Calculated properties

Calculations on GeSi5 in C222 ((001)-plane biaxial strain: -1.5%) with MACE-MPA-0 (machine-learned potential) yield a cell volume per atom of 20.5 Å³ per atom.

With DFT-PBEsol, we obtain for CsKInBi in R3m (external pressure of 2 GPa) an electron band mass of 0.39 m₀.

Calculations on PbN3I in P21/m with DFT-PBEsol (remark: doubtful) yield a reciprocal of the direction-averaged inverse hole effective mass of 0.630 m₀.

With GAM, we obtain for WO3 in P4/nmm (+0.75% shear strain between [001] and [100]) a strain energy per atom of 0.068 meV atom⁻¹ and a τ of 0.311 GPa.

Calculations on ZrTe3 (zirconium tritelluride) in P4/nmm with MACE-MPA-0 (machine-learned potential) (remark: without LO-TO splitting) yield a highest-frequency Γ mode without LO–TO splitting of 153 1/cm. In the lab, ZrTe3 (monoclinic ZrTe3, P21/m) shows a highest zone-centre phonon of 215 cm⁻¹ (300 K, confocal Raman).

Calculations on CoN2 (cobalt pernitride) in P21/c (lattice parameters set to IrN2 values) with DFT-r2SCAN yield a magnetic moment per atom of 0.35 μB/atom.

Calculations on In4GaP3As2 in Imm2 with DFT-PBEsol yield a cell volume per atom of 25.3 Å³ per atom.

With PET-OMat-S+D3(BJ) (machine-learned potential), we obtain for Mg4Zn2S3Te3 in P3m1 a GH of 15.85 GPa, a modulus of elasticity (Hill average) of 43.09 GPa, an elastic stiffness coefficient c11 of 82.91 GPa, an elastic stiffness coefficient c12 of 41.24 GPa, an elastic stiffness coefficient c13 of 31.43 GPa and an elastic stiffness coefficient c33 of 85.26 GPa.

With rSCAN, we obtain for CaYB2Se6 in R-3 a computed band gap of 0.00 eV.

Calculations on face-centered cubic gold ((111)-plane biaxial strain: +1.5%) with EAM (force field) yield a strain energy per atom of 4.398 meV atom⁻¹ and a mean in-plane normal stress in the tension-positive convention of 2.678 GPa.

Calculations on YGa3 in Pm-3m ((001)-plane biaxial strain: -2%) with PET-MAD-S 1.6 (machine-learned potential) yield a strain energy per atom of 7.030 meV atom⁻¹ and a mean in-plane normal stress in the tension-positive convention of -3.054 GPa.

With PET-OMat-S (machine-learned potential), we obtain for CoNi6Sb in P4/mmm a GH of 68.21 GPa, a modulus of elasticity (Hill average) of 181.4 GPa, an elastic stiffness coefficient c11 of 253.5 GPa, an elastic stiffness coefficient c12 of 136.9 GPa, an elastic stiffness coefficient c13 of 149.3 GPa and an elastic stiffness coefficient c33 of 221.6 GPa.